First-principles data

formula, space group, system, functional, remark, result, experimental value
TiCu5, F-43m, -, DFT-r2SCAN, -, electronic density of states near the Fermi level (within about 0.4 eV) 0.564 states/eV per atom; Voigt–Reuss–Hill shear modulus 68.36 GPa; VRH Young's modulus 179.2 GPa; c11 234.3 GPa; c12 119.9 GPa; c44 76.99 GPa, -
ScGe2TaO8, I-4, -, DFT-HSE06, -, computed largest gap near E_F 5.278 eV; computed gap between the highest occupied and lowest unoccupied levels 5.278 eV, -
WVO4, Pbcn, -, WC, not the ground state; doubtful: it includes the strain energy of another functional's geometry, enthalpy of formation -2.26 eV atom⁻¹, -
CsCl-type RhIn, -, -, DFT-r2SCAN, -, volume per atom 16.4 Å³ per atom, volume 16.32 Å³/atom (diffraction)
Al3Sb2As, Cmcm, -, DFT-PBEsol, -, electronic density of states near the Fermi level (within about 0.4 eV) 0.334 states/eV per atom; Voigt–Reuss–Hill shear modulus 22.33 GPa; VRH Young's modulus 60.62 GPa; frequency of the highest optical mode at Γ in the computed cell 327.7 cm^-1; mixing enthalpy with respect to P63/mmc AlAs and P63/mmc AlSb 9.613 meV/atom; VRH Poisson's ratio 0.358, -
LuScInF7, Immm, -, SevenNet-0 (machine-learned potential), -, volume per atom 15.8 Å³ per atom, -
CsBiO2, C2/c, "neutral interstitial Cu atom (Cu(i)), 32-atom supercell, referenced to the pure elements", MACE-MPA-0 (machine-learned potential), -, formation energy E_f 1.39 eV, -
ZnSnO3, Pnc2, "neutral O vacancy (site 2 of 4), 40-atom cell, from the pure elements", mBEEF, doubtful: it includes the strain energy of another functional's geometry, formation energy E_f 3.64 eV, -
Sc6AlN7, C2/m, -, DFT-r2SCAN, -, computed minimum vertical band gap 1.107 eV, -
GaAlNP, Cm, "Sb replacing P (Sb(P)) (site 2 of 3), site fraction 1/9", DFT-r2SCAN, -, computed gap between the highest occupied and lowest unoccupied levels 0.000 eV, -
MgYAu2, Fm-3m, "Ni replacing Au (Ni(Au)), site fraction 1/16", DFT-PBEsol, -, electronic density of states near the Fermi level (within about 0.4 eV) 0.536 states/eV per atom, -
Zr2TiGaC, Cmcm, -, AM05, doubtful: it includes the strain energy of another functional's geometry, enthalpy of formation -0.68 eV atom⁻¹, -